DFT-r2SCAN gives AlHfO<sub>3</sub>F (space group Pc) a total magnetic moment per atom of 0.0 μ_B/atom.
DFT-r2SCAN gives Tl<sub>4</sub>CaU<sub>3</sub>O<sub>12</sub> (space group Im-3m) a total magnetic moment per atom of 0.0 μ_B/atom.
r2SCAN+rVV10 gives RhPb (space group P6/mmm) a formation energy from the elements of -0.1 eV per atom. As measured, it has a formation enthalpy of -33 kJ/mol (high-temperature direct synthesis calorimetry).
DFT-r2SCAN predicts that Hf<sub>2</sub>TiO<sub>6</sub> (space group P2<sub>1</sub>/c) has a B<sub>0</sub> of 199 GPa.
r2SCAN+rVV10 gives ordered Ba<sub>0.5</sub>Ca<sub>0.5</sub>O (space group Pnma) an average volume per atom of 17 Å^3/atom.
r2SCAN+U gives hausmannite (manganese(II,III) oxide) an average volume per atom of 11 Å^3/atom. Measurements on it find a volume of 11.21 Å³/atom (diffraction).
DFT-r2SCAN predicts that Sr2ZrSiO6 (space group Fm-3m) has a formation energy from the elements of -3.4 eV per atom.
r2SCAN+rVV10 gives PbGd4Se3 (space group R-3m) a Wulff-shape surface energy Σγ_hkl A<sub>hkl</sub>/ΣA_hkl of 0.71 J m-2, a percentage area of the main crystallographic form in the equilibrium habit of 100 %, a flatness of the equilibrium crystal habit of 1, an equilibrium crystal shape (ECS) elongation of 1, a sphericity of the Wulff shape of 0.81 and an energy of formation of a 5 nm nanocrystal of -1.523 eV per atom.
DFT-r2SCAN predicts that RbSm2CuS4 (space group Cmcm) has a ρ<sub>calc</sub> of 4.89 g cm⁻³ and a formation energy ΔE<sub>cp</sub> relative to the most competing phases of -29 meV/atom.
DFT-r2SCAN gives ThPt2As (space group Pnma) a total magnetic moment per atom of 0.0 μ_B/atom.
DFT-HSE06 predicts that ordered Na<sub>3</sub>Sb<sub>0.5</sub>P<sub>0.5</sub> (space group I4<sub>1</sub>/amd) has a theoretical VBM–CBM gap of 1.2 eV.
DFT-r2SCAN predicts that VW<sub>4</sub>C<sub>5</sub> (space group P6<sub>3</sub>/mmc) (remark: the magnetic order is undecided) has a maximum on-site magnetic moment of 0.63 Bohr magnetons, a saturation magnetic polarisation J<sub>s</sub> of 0.00 T, an abs(P(E<sub>F</sub>)) of 0.00 % and a lowest energy among non-FM spin configurations, referenced to FM of -1 meV per magnetic atom.
DFT-r2SCAN gives HfSn<sub>3</sub>O<sub>8</sub> (space group Pmn2<sub>1</sub>) a shear modulus of elasticity of 101 GPa and a Young modulus of 261 GPa.
DFT-HSE06 predicts that NaNbSeS (space group P-6m2) has a theoretical VBM–CBM gap of 0.9 eV.
DFT-r2SCAN gives Co<sub>5</sub>Ni<sub>4</sub> (space group I4/mmm) a lowest energy change on exchanging the positions of two dissimilar atoms of 0.05 eV.
DFT-r2SCAN predicts that Co7Pt24Si (space group Pm-3m) has a theoretical VBM–CBM gap of 0.0 eV.
DFT-HSE06 predicts that CsLa<sub>2</sub>AgSe<sub>4</sub> (space group R3m) has a theoretical minimum direct band gap of 2.70 eV and a theoretical SOC-corrected band gap of 2.29 eV.
DFT-r2SCAN gives KNaSi<sub>4</sub>O<sub>9</sub> (space group R3) an average volume per atom of 15 Å^3/atom.
DFT-r2SCAN predicts that the (0001) surface of ilmenite-type ZnTiO3 (space group R-3) (remark: on (0001), C next to Zn, H to O and Zn) has a r2SCAN activation energy for CH<sub>4</sub> dissociation from the gas phase of 1.19 eV, an energy barrier for CH<sub>4</sub> dissociation from the molecularly adsorbed state (r²SCAN) of 1.36 eV and a r2SCAN saddle-point energy for CH<sub>4</sub> dissociation of 1.19 eV.
r2SCAN+rVV10 predicts that sodium arsenide (space group P6<sub>3</sub>cm) has an average volume per atom of 24 Å^3/atom. In experiments on Na3As (P63/mmc), the volume is 25.17 Å³/atom (diffraction).
DFT-r2SCAN predicts that Ta<sub>16</sub>CuGe<sub>4</sub>C<sub>8</sub>Se<sub>8</sub> (space group R3m) has a total magnetic moment per atom of 0.0 μ_B/atom.
DFT-r2SCAN predicts that Zr<sub>12</sub>Sn<sub>2</sub>TcSiO<sub>32</sub> (space group P1) has a theoretical VBM–CBM gap of 2.3 eV.
r2SCAN+rVV10 predicts that the (100) surface of Sn<sub>2</sub>GeS<sub>3</sub> (space group Pnma) (against: TiO2) has an ionisation potential from a semi-local functional of 4.46 eV and an electron affinity χ from a semilocal functional of 3.66 eV.
r2SCAN+rVV10 gives K<sub>3</sub>Zn<sub>2</sub>TaTe<sub>6</sub> (space group I4/mcm) a theoretical VBM–CBM gap of 1.0 eV.